NaSr₂SbO (Cmcm)
functional: r2SCAN
ΔHf: -1.76 eV/atom

HgCdSiTe₄ (I4̄)
functional: r2SCAN+rVV10
energy above the convex hull of competing phases: 17 meV atom⁻¹

LaAgSb₂ (P4/nmm)
functional: PBEsol
volume per atom: 25.5 Å³/atom

CsMgP (P4/nmm)
functional: r2SCAN+rVV10
calculated E_gap: 1.54 eV

Li₃(NH₂)₂Br (Immm)
functional: r2SCAN
ΔHf: -0.76 eV/atom

Li₅Sc₃ (P4/mmm)
functional: r2SCAN
volume per atom: 22.3 Å³/atom

LiMgSCl (Pmn2₁)
functional: r2SCAN
ρ_calc: 1.87 g/cm³
energy above the convex hull of competing phases: 57 meV atom⁻¹
cohesive energy: 3.70 eV/atom

thallium(I) fluoride-II
functional: r2SCAN+rVV10
frequency of the lowest Γ-point optical mode: 41 cm^-1
frequency of the highest optical mode at the Γ point (LO–TO splitting included): 343 cm^-1

BiAsO4 (I41/a)
functional: HSE06
ΔHf: -1.29 eV/atom
experiment: BiAsO4 (phase not stated): formation enthalpy -795.21 kJ/mol (298.15 K)

CsAg (Pm3̄m)
functional: r2SCAN
volume per atom: 43.6 Å³/atom

TbLuW₂C₃ (Cm)
functional: PET-OMat, Reuss's bound at 300 K, on a structure that the potential relaxed and DFT didn't
Reuss-averaged bulk modulus BR at 300 K (ML potential): 162.4 GPa

SbOCl (P21/m)
functional: r2SCAN+D4
volume per atom: 22.4 Å³/atom
experiment: SbOCl (P21/c): volume 22.66 Å³/atom (diffraction)